Computed values

| Crystal | Space group | System | measured | Functional | Remark | Result |
|---|---|---|---|---|---|---|
| MnW2VB4 | Pmm2 | - | - | r²SCAN, from the optical spectrum | - | free-carrier plasma frequency ωp 4.32 eV |
| GaZnCuSe3 | Cm | - | - | HSE | - | magnetization M 0.00 μB/atom |
| ZnMgTeS | P3m1 | - | - | r²SCAN | - | lattice thermal conductivity along the a axis at 300 K from the Boltzmann transport equation with r2SCAN 17.64 W/(m·K); lattice thermal conductivity along the b axis at 300 K (BTE, r2SCAN) 17.64 W/(m·K); lattice thermal conductivity along [001] at 300 K obtained by solving the BTE with r2SCAN force constants 10.24 W/(m·K); thermal-conductivity-weighted median phonon mean free path at 300 K from r2SCAN BTE calculations 102.0 nm; isotopically pure average lattice thermal conductivity at 300 K (r2SCAN, BTE) 15.96 W/(m·K); 4ph scattering rate Γ_4ph normalised by the total rate for heat-carrying modes at 300 K (BTE with r2SCAN force constants) 15.1 % |
| Ti3Ca2O8 | C2/m | - | - | r²SCAN+U | - | compression modulus 140 GPa |
| β-Y2Si2O7 | - | - | thermal conductivity = 6.3 W/(m K) (polycrystal, 295 K, steady-state thermoreflectance) | Boltzmann equation in r²SCAN | - | fraction of the phonon thermal conductivity carried by interband tunneling at 300 K (r2SCAN BTE) 3.52 %; κL,max/κL,min (r2SCAN, 300 K) 1.79; r2SCAN phonon thermal conductivity κph in the direction of poorest heat conduction at 300 K 6.03 W/(m·K); average frequency-normalised phonon broadening at 300 K at the r2SCAN level 1.7 %; mean κ_lat at T = 300 K obtained by solving the phonon Boltzmann equation with r2SCAN force constants 8.35 W/(m·K) |
| BiGaO3 | Pcca | - | - | r²SCAN+rVV10 | - | energy separation to the next conduction band at the CBM 1.86 eV; minimum splitting between the top two valence bands near the VBM 0.09 eV; mh* along the lightest direction 1.33 m₀; highest hole effective mass in any crystal direction 1.92 m₀; energy separation between the VBM and the opposite-spin valence band edge 0.00 eV; splitting between the top two valence bands at the VBM 0.56 eV |
| VCa2O3 | P-3m1 | - | - | r²SCAN with the gap of HSE06, with independent particles | - | film extinction coefficient at 365 nm 0.08; film RI at 365 nm 2.48 |
| Ti3SnO8 | P2 | - | - | G0W0 with spin-orbit coupling | - | calculated band-gap energy 3.72 eV |
| Al4SiC4 | P6_3mc | - | - | r²SCAN | - | shear modulus μ 136 GPa; Young's modulus (Y) 325 GPa |
| ordered Sr0.75Ca0.25Ge2 | R32 | (11-23) face | - | r²SCAN | - | surface energy γ 0.64 J m⁻² |
| InAsO3 | R3m | - | - | Boltzmann equation in r²SCAN | - | fraction of the phonon thermal conductivity carried by interband tunneling at 300 K (r2SCAN BTE) 2.03 %; ratio of κL in the most conductive direction to that in the least conductive at 300 K (Boltzmann transport, r²SCAN) 1.16; minimum over directions of the lattice thermal conductivity κl at 300 K from r2SCAN Boltzmann transport 6.27 W/(m·K); ⟨Γ/ω⟩ (phonon BTE, r2SCAN, 300 K) 3.42 %; average κL (r2SCAN, 300 K) 6.92 W/(m·K) |
| La4Ge2As | I-42d | - | - | r²SCAN | - | phonon-limited resistivity at 300 K along the most conductive direction (r2SCAN, with any spin-orbit correction) 274.18 uOhm cm |
| chalcopyrite MgSnAs2 | I-42d | - | - | r²SCAN | - | calculated band-gap energy 0.96 eV |
| NbNaO2 | P6_3/mmc | - | - | r²SCANh | - | calculated minimum direct band gap 2.41 eV; calculated Eg^SOC 2.28 eV; theoretical density 5.69 g/cc; E_compound − E_competing phases -96 meV/atom |
| ordered PbSe0.25S0.75 | R-3m | - | - | r²SCAN+rVV10 | - | magnetization M 0.00 μB/atom |
| Ba3BO3P | P6_3/mmc | - | - | HSE | - | lattice thermal conductivity along the most conductive direction at 300 K from the Boltzmann transport equation with HSE06 1.58 W/(m·K) |
| B4 MgSe | - | - | - | r²SCAN with independent particles and HSE06's gap, at 589 nm | - | optical birefringence at λ = 589 nm (provided ħω is below the direct bandgap) 0.021; refractive index at 589 nm (for photon energies below the direct gap) 2.16 |
| CdCaGe | P-62m | (11-20) face | - | r²SCAN | - | surface energy γ 0.97 J m⁻² |
| Zn2La2O5 | Pnma | - | - | r²SCAN | - | formation energy -2.72 eV/atom |
| Ni2BaSi2 | Cmcm | - | - | r²SCAN | - | shear modulus μ 41 GPa; Young's modulus (Y) 102 GPa |
| Zr5Si3 | I4/mcm | (1 0 0) face | - | r²SCAN | - | surface energy γ 1.95 J m⁻² |
| TlAs3O8 | P-3 | - | - | HSEsol | without LO-TO splitting | highest-frequency Γ mode without LO–TO splitting 997 cm⁻¹ |
| ScSi | Pnma | - | - | r²SCAN | - | RMS Fermi velocity vF,rms 4.60 10⁵ m/s; ħω_p,a 2.31 eV; b-axis plasma frequency 5.33 eV; Drude plasma frequency for E ∥ c 2.73 eV |
| SnCdCu2SeS3 | Cm | - | - | HSE06+D3 | - | calculated band-gap energy 1.16 eV |